O3-NaScO2 (R-3m): calculated and measured properties

Volume. Calculations give 11.63 Å³/atom with vdW-DF-C09, 11.64 Å³/atom with DFT-r2SCAN, 11.92 Å³/atom with TPSS, 11.94 Å³/atom with CHGNet 0.3.0 (machine-learned potential), 11.67 Å³/atom with PBE0, 11.61 Å³/atom with WC, 11.68 Å³/atom with DFT-HSE06, 12.15 Å³/atom with MACE-MPA-0 (machine-learned potential), 11.96 Å³/atom with DFT-PBE, 11.92 Å³/atom with PW91, 11.76 Å³/atom with the RPA on the volume (on PBEsol's orbitals), 11.14 Å³/atom with DFT (LDA), 11.81 Å³/atom with revTPSS and 11.62 Å³/atom with DFT-PBEsol. Measurements give 11.77 Å³/atom (diffraction).

Lattice constant a. Calculations give 3.118 Å with DFT (LDA), 3.163 Å with DFT-r2SCAN, 3.15 Å with DFT-PBEsol, 3.163 Å with DFT-HSE06 and 3.177 Å with DFT-PBE. In the lab it is 3.166 Å (diffraction).

Lattice constant c. Calculations give 16.41 Å with DFT-PBE, 16.17 Å with DFT-r2SCAN, 15.91 Å with DFT (LDA), 16.28 Å with DFT-HSE06 and 16.23 Å with DFT-PBEsol. Measurements give 16.27 Å (diffraction).